crystal  symmetry  method  remark  longitudinal sound velocity [km/s]  transverse sound velocity [km/s]  Debye temperature [K]  observed
sperrylite (PtAs$_{2}$)  -  DFT (r2SCAN)  -  5.21  3.08  384  Debye temperature 325 K (approximate)
hexagonal close-packed Zn  -  BLYP  it relaxed far from the starting structure  3.22  1.85  198  longitudinal speed of sound 4187 m/s, or 4.187 km/s (293 K, rolled), transverse speed of sound 2.4 km/s, Debye temperature 327 K (low-temperature value)
PdPb2  I4/mcm  LAK  -  2.45  1.04  116  Debye temperature 152 K (calorimetric, low-temperature specific heat)
rutile MnF$_{2}$  -  r2SCAN+D4  -  5.85  2.66  367  longitudinal speed of sound 5.779 km/s (rutile, 300 K, Hill average of single-crystal constants, pulse ultrasonic), transverse speed of sound 2.802 km/s (rutile, 298 K, isotropic Hill average from single-crystal elastic constants, ultrasonic pulse), Debye temperature 397.5 K (rutile, 298 K, from elastic constants, from Hill average sound velocities at room temperature, ultrasonic pulse)
CeB6  Pm-3m  AM05  -  8.26  4.93  729  Debye temperature 747 K
bcc Na  -  r2SCAN+D4  -  3.39  1.70  157  longitudinal speed of sound 3.181 km/s (cubic, 0 K), transverse speed of sound 1620 m/s, Debye temperature 160 K (average value)
B2 TiFe  -  optB86b-vdW  -  7.02  3.84  542  Debye temperature 529 K (CsCl type, Mossbauer lattice temperature from 78-295 K slope, bare Fe atom mass assumed, 57Fe Mossbauer recoil-free fraction)
C40 VSi$_{2}$  -  vdW-DF-cx  -  9.03  5.68  800  longitudinal speed of sound 8.76 km/s (by ultrasonic measurement), transverse speed of sound 5.54 km/s (by ultrasonic measurement), Debye temperature 560 K (calorimetric)